Simulation summary

MgO2Zn in P-4m2; r2SCAN; volume 11.8 Å³ per atom
WC-type MoP, -1% (11-20) biaxial strain; r2SCAN+rVV10; volume 14.2 Å³ per atom [experiment: unstrained MoP (P-6m2): volume = 14.35 Å³/atom (diffraction)]
Mg6S2SeTe3 in P1; r2SCAN; volume 28.4 Å³ per atom
HgS2Te2Zn3 in R3m; rev-vdW-DF2; volume 25.7 Å³ per atom
GaInP2 in P3m1, external pressure of 0.5 GPa; GFN1-xTB (tight binding); volume 23.9 Å³ per atom
BiNaSr in F-43m; r2SCAN; volume 38.8 Å³ per atom
Cd2Mg2STe3 in P3m1; AM05; volume 31.3 Å³ per atom
CrFePt2Pd2Cu2 in C222; optPBE-vdW (remark: not the ground state); volume 14.2 Å³ per atom
GaS6ScZn3 in R3m; PBEsol; volume 19.8 Å³ per atom
ZnInGe3 in Cm; PET-OMAD-S (machine-learned potential); volume 20.5 Å³ per atom
Mg3AgCu2 in P4/mmm; r2SCAN+SOC; volume 16.1 Å³ per atom
orthorhombic B2Ru; HISS; volume 8.7 Å³ per atom [experiment: volume = 8.97 Å³/atom (diffraction)]
As2In5Sb3 in Imm2, -4.5% (001) biaxial strain; LDA; volume 30.0 Å³ per atom
AlPd3 in R-3m; HSE06; volume 14.5 Å³ per atom
AgCl6Cs2Rh in Fm-3m; vdW-DF-C09; volume 25.3 Å³ per atom
CdNiRhSc in F-43m; r2SCAN; volume 15.7 Å³ per atom